Computed values

## RuPdCaGe$_2$ (space group I$\bar{4}$m2), substitutional Pt on the Pd site (Pt$_\text{Pd}$), 1 in 5
DFT-PBEsol results
density of states within about 0.4 eV of the Fermi level: 0.399 states/eV per atom

## GaTi (space group I4$_1$/amd), (001)-oriented surface, 19.2 Å film
DFT-HSE06 results
density of states within about 0.2 eV of the Fermi level: 0.460 states/eV per atom

## Zn$_4$Mg$_2$GeO$_8$ (space group I4/mmm)
MACE-MPA-0 (machine-learned potential) results
transverse speed of sound in a polycrystal: 3.488 km/s
elastic Debye temperature: 527.9 K

## Co$_4$Mn$_4$SiGe$_3$ (space group Pm)
DFT-r2SCAN results
remark: doubtful: the average over energy may be far from the value at the Fermi level itself, and can even change the other way
density of states within about 0.4 eV of the Fermi level: 0.304 states/eV per atom

## Sr5Zn2 (space group C2/c), (001) surface, 8.1 Å film
DFT-PBEsol results
density of states within about 0.2 eV of the Fermi level: 1.101 states/eV per atom

## MgLa2Ni3Sb4 (space group P-4m2), neutral Sb interstitial, 30-atom cell, from the pure elements
DFT-HSE06 results
remark: doubtful: it includes the strain energy of another functional's geometry
defect formation energy: 2.85 eV

## Nb$_4$AsP$_3$ (space group Cm), neutral Nb-site vacancy (V$_\text{Nb}$) (site 1 of 8), 32-atom cell, from the pure elements
PET-OMat-S (machine-learned potential) results
defect formation energy: 3.32 eV

## Zn$_4$MgSe$_5$ (space group I$\bar{4}$), (100)-oriented surface, 18.0 Å film
r²SCAN+D4+SOC results
remark: doubtful: it includes the strain energy of another functional's geometry
surface energy: 0.89 J/m2

## ZnCu$_3$Mg$_2$ (space group P6$_3$/mmc), neutral antisite Zn on the Mg sublattice (Zn$_\text{Mg}$), 36-atom cell
DFT-PBEsol results
density of states within about 0.4 eV of the Fermi level: 0.344 states/eV per atom

## B2 IrAl (space group Pm-3m), Mo substituting for Al, 1 in 16
DFT-HSE06 results
substitution energy: 3.86 eV

## LuYbO$_2$Cl$_2$ (space group P2/m)
r²SCAN+D3(BJ) results
hole mass (harmonic mean over directions): 1.911 m_e
energy of mixing from YbOCl and LuOCl in the R-3m structure: -0.258 meV/atom

## AlB3N2P2 (space group Cm), sheet, 2 layers
GW (G0W0 from PBEsol) results
share of 589 nm light that the free film absorbs: 0.000 %
share of 193 nm light that the free film absorbs: 22.82 %

## CdZnS$_2$ (space group Pm)
SevenNet-l3i5 (machine-learned potential) results
energy of mixing from CdS and ZnS in the R3m structure: 10.82 meV/atom

## Cu$_3$Au$_2$ (space group Immm)
MACE-MPA-0 (machine-learned potential) results
remark: without LO-TO splitting
top optical phonon: 204 cm-1

## AlZnNi$_4$Hf$_2$ (space group P$\bar{3}$m1)
DFT-r2SCAN results
energy of formation: -0.54 eV/atom

## NbCs$_2$Cl$_4$I$_2$ (space group I4/mmm), (100)-oriented surface, 7.7 Å film
DFT-HSE06 results
work function: 4.56 eV

## TiTlCs$_2$Cl$_6$ (space group R$\bar{3}$), substitutional Se on the Cl site (Se$_\text{Cl}$), 1 in 18
DFT-HSE06 results
remark: doubtful
computed widest gap near the Fermi level: 2.434 eV

## Zr$_2$HfCa$_3$N$_6$ (space group C2/m), (100)-oriented surface, 7.0 Å film
DFT-HSE06 results
computed smallest direct gap: 1.769 eV

## Cd$_5$S$_2$Se$_3$ (space group R3m)
DFT-PBEsol results
computed smallest direct gap: 0.522 eV

## CaLi$_2$I$_4$ (space group C2/m), (110)-oriented surface, 4.3 Å film
DFT-r2SCAN results
surface energy: 0.19 J/m2

## Cu$_4$Sr$_2$AsSb$_3$ (space group P$\bar{4}$m2), neutral Cu-site vacancy (V$_\text{Cu}$) (site 3 of 3), 30-atom cell, from the pure elements
DFT-PBEsol results
defect formation energy: 0.28 eV

## cementite-type Cr$_3$C, (001)-oriented surface, 4.5 Å film
DFT-r2SCAN results
work function: 4.63 eV

## magnesium molybdate (space group P4/nbm)
DFT-PBEsol results
volume: 10.6 Å³/atom
experiment: MgMoO4 (C2/m): volume 13.23 Å³/atom (293 K, diffraction)

## plattnerite (plumbic oxide), substitutional Mg on the Pb site (Mg$_\text{Pb}$), 25% Mg
AM05 results
remark: doubtful: a missing or small moment may come from starting with too little spin, or none
net spin moment of the cell: 0.000 μB
largest spin moment on one atom: 0.000 μB

## SnIn (space group P$\bar{6}$m2), (11$\bar{2}$0)-oriented surface, 19.4 Å film
DFT-PBEsol results
remark: doubtful: the cells may differ in a second way, such as a distortion that only some of them made, so their differences needn't come from the stated change
work function: 4.00 eV

## SnTaK$_2$O$_6$ (space group Fm$\bar{3}$m), substitutional In on the Sn site (In$_\text{Sn}$), 1 in 4
vdW-DF-cx results
density of states within about 0.4 eV of the Fermi level: 0.601 states/eV per atom

## Au$_7$Cu$_2$ (space group P$\bar{3}$1m)
DFT-r2SCAN results
density of states within about 0.4 eV of the Fermi level: 0.255 states/eV per atom

## Ni$_4$Pt$_4$Fe (space group I4/mmm), (100)-oriented surface, 7.8 Å film
DFT-HSE06 results
computed band gap: 0.00 eV

## CrMoCN (space group P-3m1)
DFT-PBEsol results
density of states within about 0.2 eV of the Fermi level: 0.388 states/eV per atom
shear modulus (Hill average): 264.1 GPa
Young's modulus (Hill average): 640.8 GPa
elastic constant C11: 653.8 GPa
elastic constant C12: 182.6 GPa
elastic constant C13: 211.7 GPa

## PtSrH$_4$ (space group Immm)
WC results
remark: doubtful: it includes the strain energy of another functional's geometry
energy of formation: -0.56 eV/atom

## O$_2$I (space group P2$_1$/c), neutral O-site vacancy (V$_\text{O}$) (site 1 of 4), 24-atom cell, O-rich
r²SCAN+D4 results
defect formation energy: 1.53 eV

## gallium monophosphide (space group P4$_2$/mnm)
DFT-HSE06 results
volume: 21.5 Å³/atom
experiment: GaP (F-43m): volume 20.24 Å³/atom (diffraction)